* Mo3Nb7 (C2/m, no. 12): HISS calculated electronic band gap 0.0 eV
* Ta4ReTe10 (Cm), -1% biaxial strain in the (001) plane: HISS calculated electronic band gap 0.0 eV
* Sr6AsP2At3 (C2/m, no. 12), under uniaxial strain of -1% in the [100] direction: DFT-r2SCAN calculated minimum direct band gap 2.000 eV
* In2Al2STe3 (P3m1, no. 156): r2SCAN+D3(BJ) electron band mass 0.20 m_0
* Hg2PoTe (P4/mmm, no. 123): HSE12 lowest zone-center optical phonon frequency (negative if imaginary) 20.48 cm-1
* LiCe2OsO6 (P21/c, no. 14): SevenNet-0 (machine-learned potential) G_VRH 38.95 GPa, Young's modulus (Voigt–Reuss–Hill average) 103.5 GPa, Poisson's ratio (Hill) 0.328, longitudinal sound speed in the polycrystalline material 4.400 km/s, isotropic aggregate V_S 2.225 km/s, θ_D from the mean sound velocity 323.5 K
* Si3Ge5 (R3m, no. 160), (0001)-plane biaxial strain: +1.5%: DFT-PBEsol average volume per atom 22 Å^3/atom
* NbW3S7Se (P3m1, no. 156): GFN1-xTB (tight binding) (remark: doubtful: it relaxed to a cell whose proportions differ from the given one's by over 8%) average volume per atom 17 Å^3/atom
* YbScRh2Te2 (P-4m2, no. 115): DFT-r2SCAN mass density 8.718 g/cc, mean NN distance 2.737 angstrom, unit-cell parameter a 4.498 angstrom, unit cell dimension c 6.393 angstrom, mean distance between the ytterbium site and the 4 closest atoms 2.833 angstrom
* Chevrel-phase Mo3Te4, (11-20)-plane biaxial strain: +0.8%: DFT-r2SCAN average volume per atom 27 Å^3/atom [lab value: unstrained Mo3Te4 (R-3): volume 24.94 Å³/atom (293 K, diffraction)]
* SiGe2C (P3m1): DFT (LDA) mean density of states in a window of roughly ±0.2 eV centred on E_F 0.271 states/eV per atom
* BaGa4O7 (Pmn21, no. 31), (001)-plane biaxial strain: -0.5%: DFT-r2SCAN average volume per atom 14 Å^3/atom
* Sn2TeSe6 (C2/m, no. 12): rev-vdW-DF2 enthalpy of formation -0.2 eV atom⁻¹
* GeBi2Sb2Se7 (P-3m1, no. 164): r2SCAN+rVV10 electron band mass 0.17 m_0
* K5AuAs2 (R-3m): DFT-PBEsol calculated electronic band gap 0.8 eV
* NaBaTiBiO6 (F-43m), on the lattice of NaSrTiBiO6: DD-r2SCANH calculated minimum direct band gap 3.020 eV
* Ge2HfSiO8 (Pmmm), on the lattice of Ge2TiSiO8: DFT-r2SCAN mean NN distance 1.828 angstrom, mean distance between the hafnium site and the 6 closest atoms 1.986 angstrom
* antiperovskite Na3SeH: mTASK calculated electronic band gap 6.5 eV
* Re2Co2Pd2GaAl (P-4m2, no. 115): DFT-r2SCAN mean density of states in a window of roughly ±0.2 eV centred on E_F 0.538 states/eV per atom, electron spin polarization in an energy window around E_F -4.44 %, maximum atom-resolved spin moment 1.548 μB
* NbW2S6 (Cm, no. 8): DFT-r2SCAN (remark: doubtful: it includes the strain energy of another functional's geometry) enthalpy of formation -1.0 eV atom⁻¹
* V6NiBi2 (P-62m, no. 189): DFT-PBEsol lowest zone-center optical phonon frequency (negative if imaginary) -27.58 cm-1
* TaW2S6 (Cm), +1.6% uniaxial strain along [010]: DFT (LDA) mean density of states in a window of roughly ±0.2 eV centred on E_F 0.302 states/eV per atom
* Mg2Hg3ZnS6 (P3m1): DFT-PBEsol directional harmonic mean hole mass ⟨1/m_h*⟩⁻¹ 0.266 m_0
* Ir3Si4 (R-3m): OFR2 mean density of states in a window of roughly ±0.2 eV centred on E_F 0.283 states/eV per atom
* Co5Si3 (Cmmm, no. 65): optB88-vdW (remark: doubtful: it includes the strain energy of another functional's geometry) enthalpy of formation -0.4 eV atom⁻¹
* ZnGaSnBi3 (Imm2, no. 44): PET-OMAD-S (machine-learned potential) bulk modulus B_0 39 GPa
* Zr3Rh3Al2Ga (Amm2): DFT-PBEsol mean density of states in a window of roughly ±0.2 eV centred on E_F 0.646 states/eV per atom
* MoH3F3 (R3m, no. 160), under an applied pressure of 4 GPa: DFT (LDA) directional harmonic mean hole mass ⟨1/m_h*⟩⁻¹ 1.457 m_0
* Cu2In3Si2 (C2/m): PET-MAD-S 1.6 (machine-learned potential) lowest zone-center optical phonon frequency (negative if imaginary) -39.00 cm-1
* dimagnesium carbide (Mg2C) (Fm-3m, no. 225), (001)-plane biaxial strain: -1.5%: rSCAN calculated minimum direct band gap 1.990 eV
* Ti3Pt12Cu (P4/mmm, no. 123), in the Mn3Pt12Cu lattice: DFT-HSE06 mean density of states in a window of roughly ±0.4 eV centred on E_F 0.457 states/eV per atom
* L12 TiPd3, (111)-plane biaxial strain: +2.4%: DFT-HSE06 (remark: without LO-TO splitting) maximum zone-center phonon frequency (no LO-TO splitting) 215 cm-1